Simulation summary

Calculations on CuIn₂PS₂ in No. 119 with HSE06 yield a calculated minimum direct band gap of 0.98 eV.
With HSE06, we obtain for Zn₂In₂RhVO₉ in No. 63 (remark: with a line 75% as strong at 816 cm⁻¹) a frequency of the most intense Raman mode above 50 cm⁻¹ calculated with HSE06 of 892 cm^-1.
Measurements on LaCoGe (P4/nmm) find a volume of 20.60 Å³/atom (diffraction). With r2SCAN, we obtain for LaCoGe in P4/nmm a mean atomic volume of 21 Å^3/atom.
Calculations on LiBiSe2 in P41212 with r2SCAN+rVV10 yield a mean atomic volume of 24 Å^3/atom.